Simulation summary

orthorhombic lithium iron oxide (Li₂FeO₃) [Cmc2₁, no. 36], -1% isotropic strain within the (100) plane | DFT (r2SCAN) | largest on-site spin moment 3.042 Bohr magnetons
tetragonal BaNi₂PAs [P4mm, no. 99], ferromagnetic (100) planes stacked antiferromagnetically | rVV10 | largest on-site spin moment 0.000 Bohr magnetons
tetragonal niobium nickel phosphide (Nb₄NiP) [P4/mcc, no. 124] | DFT (PBE) | largest on-site spin moment 0.000 Bohr magnetons
hexagonal Eu-Ag-Sn compound Eu₅AgSn₃ [P6₃/mcm, no. 193] | PBE+U | largest on-site spin moment 6.770 Bohr magnetons
tetragonal Ba-Mn-Bi compound BaMn₂Bi₂ [I4/mmm, no. 139], constrained to the BaMn₂Sb₂ lattice | revTPSS | largest on-site spin moment 3.729 Bohr magnetons; vs experiment: unstrained BaMn2Bi2 (ThCr2Si2-type, I4/mmm): ordered moment = 3.83 μB (single crystal, for Mn, 4 K, single-crystal neutron diffraction)
monoclinic vanadium dichloride [C2/m, no. 12] | DFT (r2SCAN) | largest on-site spin moment 2.428 Bohr magnetons
Sr2Mn3F10 [C2/m] | PBE+U | largest on-site spin moment 4.670 Bohr magnetons
weberite-type Na₂NiCrF₇ | DFT (r2SCAN) | largest on-site spin moment 2.900 Bohr magnetons
tetragonal Mn-Ni compound MnNi₃ [P4/mmm, no. 123], uniaxial [001] strain of -1.6% | DFT (PBE) | largest on-site spin moment 2.905 Bohr magnetons | total energy per atom referenced to zero strain 1.174 meV per atom | longitudinal stress in uniaxial tension (+) or compression (−) -2.114 GPa; vs experiment: unstrained MnNi3 (Cu3Au type, ordered, Pm-3m): ordered moment = 3.18 μB (for Mn, 298 K, neutron diffraction)
orthorhombic Co₃Al₂GeO₈ [Imm2, no. 44], uniaxial [100] strain of -1.5% | DFT (PBEsol) | largest on-site spin moment 2.197 Bohr magnetons | total energy per atom referenced to zero strain 1.301 meV per atom | longitudinal stress in uniaxial tension (+) or compression (−) -3.037 GPa
tetragonal calcium manganese selenide (CaMnSe₂) [I4₁/amd, no. 141] | PW91 | largest on-site spin moment 4.372 Bohr magnetons
Mn2Ta2O7 [Fd-3m] | PBEsol+U (remark: not the ground state) | largest on-site spin moment 4.779 Bohr magnetons